Calculated properties

HISS predicts that the (110) surface of BaGeP2 (I-42d) (15.2 Å film) has a conduction band minimum below the vacuum level of 2.6 eV. DFT-PBEsol predicts that the point defect Ni_Pt in monoclinic Ir3Pt (C2/m, no. 12) (1 out of 9) has a substitution energy E_sub of -0.2 eV. DFT-r2SCAN predicts that the point defect Co_Nb in hexagonal LiNbO2 (P63/mmc, no. 194) (Co doping level: 5.56%) has a computed largest gap near E_F of 0.604 eV and a computed energy separation between the highest filled and lowest empty states of 0.396 eV. CAM-B3LYP predicts that Re substituting for Li in Li2O (Fm-3m) (1 in 32) (remark: doubtful) has a computed largest gap near E_F of 4.961 eV. Measurements on undoped Li2O (Fm-3m) find a band gap of 8.0 eV (single crystal). DFT (LDA) gives the (11-20) surface of RbHgBiBr6 (P312) (11.0 Å film) a VBM depth below vacuum of 6.7 eV. r2SCAN+D3(BJ) gives the point defect Te_Se (site 2 of 3) in monoclinic HfSe3 (P21/m, no. 11) (1 out of 24) a substitution energy E_sub of 0.5 eV. DD-RSH-CAM predicts that Fe substituting for Ag in Ag2CO3 (P21/m) (1 in 12) (remark: doubtful: the moment doesn't fit the electron count, so bands are partly filled on this k-mesh) has a computed largest gap near E_F of 1.962 eV, a computed energy separation between the highest filled and lowest empty states of 0.000 eV, a total magnetic moment per cell of 3.5 μ_B and a maximum atom-resolved spin moment of 3.546 μ_B. In experiments on undoped Ag2CO3 (monoclinic, P21/m), the band gap is 2.36 eV (powder, UV-vis diffuse reflectance). DFT-r2SCAN gives monoclinic Hg4Si3GeS4 (Cm, no. 8) a ΔH_f of -0.1 eV atom⁻¹.